L21 TaNi2Ga: theory against experiment

Lattice constant a: lab: 5.933 Å (diffraction) | calculated: DFT (PBEsol) 5.905 Å; r2SCAN meta-GGA 5.922 Å
Volume: lab: 13.05 Å³/atom (diffraction) | calculated: DFT (PBE) 13.38 Å³/atom; SevenNet-l3i5 (machine-learned potential) 13.38 Å³/atom; DFT-LDA 12.52 Å³/atom; PET-OMAD-S (machine-learned potential) 12.87 Å³/atom; HSE06 hybrid DFT 13 Å³/atom; r2SCAN+rVV10 12.87 Å³/atom; PET-OMat-S (machine-learned potential) 13.34 Å³/atom; WC 13 Å³/atom; HSE12s 12.91 Å³/atom; DFT (PBEsol) 12.87 Å³/atom; N12 12.87 Å³/atom; r2SCAN meta-GGA 12.98 Å³/atom; MS-B86bl 12.97 Å³/atom